K2NiPbO4 (#10) (collinear AFM, moments changing sign from one (001) plane to the next) was studied in HISS, where its largest spin moment on one atom equals 1.780 μB. Within DFT-HSE06, W2MoVTe8 (#156) ((0001) plane strained biaxially by +1.5%, remaining dimensions unchanged) is found to have a largest spin moment on one atom of 1.475 μB. Within DFT-HSE06, HfMoSn2Se8 (C2/m) (-1.5% biaxial strain in the (010) plane) is found to have a largest spin moment on one atom of 1.692 μB. MnS6F2 (#12) (collinear AFM, moments changing sign from one (001) plane to the next) was studied in DFT-HSE06, where its largest spin moment on one atom equals 4.258 μB. SrAgCoF6 (#9) was studied in DFT-r2SCAN, where its largest spin moment on one atom equals 3.210 μB. Within DFT-r2SCAN, TiCrIrZn (F-43m) (spins up-up-down-down) is found to have a largest spin moment on one atom of 2.758 μB and an energy relative to the parallel start of 232.1 meV per Cr atom. Within DFT-PBEsol, Cr2AgS4 (Fd-3m) (spins parallel) is found to have a largest spin moment on one atom of 2.664 μB, a density of states within about 0.4 eV of the Fermi level of 0.448 states/eV per atom and a spin polarisation near the Fermi level of 79.54 %. RbTiSe2 (#15) was studied in DFT-PBEsol, where its largest spin moment on one atom equals 0.814 μB. half-Heusler ErNiSb (#216) ((110) plane strained biaxially by +2%, remaining dimensions unchanged) was studied in DFT-HSE06, where its largest spin moment on one atom equals 3.019 μB, its energy relative to the unstrained cell equals 11.72 meV/atom and its mean in-plane stress, positive in tension equals 4.319 GPa. cobaltous oxide (#186) was studied in r2SCAN+SOC (remark: not the ground state), where its largest spin moment on one atom equals 2.559 μB and its largest orbital moment on one atom, in size equals 0.089 μB. Experiment gives CoO (NaCl type, Fm-3m) an ordered moment of 3.8 μB (for Co, extrapolated to 0 K). manganese(II) tellurite (#14) was studied in mTASK (remark: not the ground state), where its largest spin moment on one atom equals 4.640 μB. yttrium ruthenate pyrochlore (under uniaxial strain of -1% in the [001] direction) was studied in DFT-HSE06 (remark: doubtful: the cells may be in different spin or electronic states, so their differences needn't come from the stated change), where its largest spin moment on one atom equals 0.065 μB. In the lab, unstrained Y2Ru2O7 (cubic pyrochlore, Fd-3m) shows an ordered moment of 1.36 μB (for Ru, neutron powder diffraction). Ba2Ni3O5 (#71) (same cell size and shape as Ba2Cu3O5) was studied in DFT-r2SCAN (remark: doubtful: two programs disagree under PBEsol), where its largest spin moment on one atom equals 1.621 μB. CaCoS2O8 (#12) was studied in BEEF-vdW, where its largest spin moment on one atom equals 2.665 μB. Within HSE12, USb2 (P4/nmm) (remark: not the ground state) is found to have a largest spin moment on one atom of 2.045 μB. Measurements on it find an ordered moment of 1.9 μB (for U, at a low temperature, by neutron diffraction, on a single crystal). cuprous hexafluoroantimonate (#225) was studied in HSEsol, where its largest spin moment on one atom equals 0.003 μB.